crystal & space group & case & method & remark & result & experiment \\
\hline
triclinic Pd$_4$Pt$_2$GeSi$_2$ & P1, triclinic & - & DFT-HSE06 & - & D(E) averaged from about 0.4 eV below to about 0.4 eV above E$_F$ 0.163 states/eV per atom & - \\
tetragonal GaPdLa$_2$(110) surface & P4/mmm, tetragonal & slab thickness = 12.9 Å & TASK & - & D(E) averaged from about 0.2 eV below to about 0.2 eV above E$_F$ 0.622 states/eV per atom & - \\
alpha-Bi$_2$SeO$_5$ & - & neutral Xe in an interstitial position (Xe$_\text{i}$), 32 atoms/cell & HSE06@PBE & - & calculated largest energy gap near the Fermi level 3.815 eV; calculated energy gap between occupied and unoccupied states 3.815 eV & - \\
monoclinic Zn$_3$HgCd$_4$Se$_8$ & Cm, monoclinic & neutral Cd-site vacancy (V$_\text{Cd}$) (site 4 of 4), 32 atoms/cell & DFT-r2SCAN & - & calculated largest energy gap near the Fermi level 1.088 eV; calculated energy gap between occupied and unoccupied states 0.000 eV & - \\
rhombohedral Ti$_3$MgO$_6$(11-20) surface & R-3, rhombohedral & slab thickness = 5.2 Å & DFT (LDA) & - & calculated electronic band gap 0.37 eV & - \\
TiIrGe & P-6m2 & - & DFT-r2SCAN & - & bulk elastic modulus 209 GPa & - \\
Sc2C & P-3m1 & - & optPBE-vdW & - & D(E) averaged from about 0.4 eV below to about 0.4 eV above E$_F$ 0.845 states/eV per atom & - \\
orthorhombic AlLa$_2$Si & Pmc2$_1$, orthorhombic & - & DFT-r2SCAN & - & D(E) averaged from about 0.4 eV below to about 0.4 eV above E$_F$ 0.832 states/eV per atom & - \\
monoclinic SnVZrSe$_6$ & Cm, monoclinic & free-standing 2D crystal, layer count 1 & HSE06+D3(BJ) & doubtful: it includes the strain energy of another functional's geometry & formation energy from the elements -0.72 eV per atom & - \\
D019 Ir$_3$W & P6$_3$/mmc, hexagonal & - & HSEsol & - & volume 14.0 Å³/atom & volume 14.35 Å³/atom (diffraction) \\
rhombohedral Ca$_3$GeN$_3$ & R-3, rhombohedral & - & DFT-HSE06 & - & calculated electronic band gap 1.24 eV & - \\
hexagonal PbAt$_2$ & P6$_3$mc, hexagonal & free-standing 2D crystal, 2 monolayers & r²SCAN+rVV10 & - & energy of cleavage 0.22 J m⁻² & - \\
monoclinic AgYCaSrSe$_4$ & P2/m, monoclinic & - & MS-PBEl & - & formation energy from the elements -1.62 eV per atom & - \\
Zr2CrWTa4C8 & P-1 & - & MACE-MPA-0 (machine-learned potential) & - & bulk elastic modulus 315 GPa & - \\
MnPt2Al & - & (110) film, about 12 Å thick & DFT-PBEsol & not the ground state & magnetic moment per atom 1.05 Bohr magnetons per atom & - \\
hexagonal V$_2$ScB$_6$ & P6/mmm, hexagonal & - & DFT-PBEsol & without LO-TO splitting & highest phonon wavenumber at q = 0 (without LO–TO splitting) 986 cm⁻¹ & - \\
hexagonal MnNbAs(10-10) surface & P-62m, hexagonal & slab thickness = 5.6 Å & DFT-HSE06 & not the ground state & magnetic moment per atom 0.93 Bohr magnetons per atom & - \\
monoclinic Si$_2$AsNO & P2$_1$, monoclinic & - & TM & - & median optical transition energy 5.694 eV & - \\
GeSi5 & Pmn21 & (100) surface, 7.7 Å film, hydrogen-capped & HSEsol & - & calculated electronic band gap 1.83 eV & - \\
triclinic Al$_2$Fe$_3$Si$_3$ & P-1, triclinic & Pd substitutional on Al (Pd$_\text{Al}$) (13-fold site), 1 of 8 replaced & DFT-PBEsol & - & energy of substitution 1.21 eV & - \\
SrZnO2 & Pna21 & (100) surface, 9.4 Å film & DFT-HSE06 & - & calculated electronic band gap 3.24 eV & SrZnO2 (Pnma): band gap 3.95 eV (nanostructure, optical absorption edge) \\
orthorhombic Co$_2$FeGe$_2$ & Pmma, orthorhombic & - & PBEsol+DMFT & - & largest persistent d-electron local moment in the paramagnet 1.963 Bohr magnetons; largest instantaneous d-shell moment m$_{inst}$ 2.380 Bohr magnetons & - \\
Be17Hf2 & R-3m & Ti substituting for Hf, 1 in 4 & DFT-HSE06 & - & energy of substitution 0.41 eV & - \\
PrLiIn5 & P4/mmm & - & DFT-PBEsol & - & D(E) averaged from about 0.4 eV below to about 0.4 eV above E$_F$ 1.106 states/eV per atom; spin polarization near E$_F$ 60.48 %; maximum local spin moment 2.014 Bohr magnetons & - \\